Computed values

MgAgAs-type ScAuSn, -1% uniaxial deformation along [001] by PET-OMat-S (machine-learned potential) => E_strain 0.516 meV atom⁻¹, uniaxial stress (tension positive) -0.728 GPa
MnFeSn2 [Fm-3m] by r2SCAN => magnetic moment per atom 1.6 μ_B/atom
La2Te3 [R-3c] by r2SCAN => average volume per atom 42 Å³ per atom
tetragonal WO3 [P4/ncc], +2% biaxial strain in the (001) plane by PBEsol => average volume per atom 14 Å³ per atom; vs experiment: unstrained WO3 (P4/ncc): volume 13.74 Å³/atom (diffraction)